Simulation summary

## TiNbCN [P3m1, trigonal]
MACE-MPA-0 (machine-learned potential) results
remark: without LO-TO splitting
highest zone-center phonon: 511 cm-1

## Zn5Mg3O8 [Cm, monoclinic], -1.5% axial strain in the [100] direction
PBEsol results
volume: 11.8 Å³/atom

## zinc indium selenide (ZnIn2Se4) [Ama2, orthorhombic]
PBEsol results
theoretical band gap: 0.72 eV
experiment: ZnIn2Se4 (I-4): band gap 1.82 eV

## PbF4 [I4/mmm]
LDA results
theoretical band gap: 2.15 eV